First-principles data

| Crystal | Space group | Case | Method | Remark | Result | observed |
|---|---|---|---|---|---|---|
| MnZrO2Br2 | #25 | - | vdW-DF-cx | doubtful | conduction-band effective mass 1.60 mₑ | - |
| tetragonal magnesium fluoride | - | -3.6% biaxial strain in the (001) plane | DFT (LDA) | without LO-TO splitting | maximum zone-center phonon frequency (no LO-TO splitting) 578 cm-1 | unstrained MgF2 (rutile, P42/mnm): highest zone-centre phonon = 511.2 cm⁻¹ (single crystal, 300 K, Raman spectroscopy) |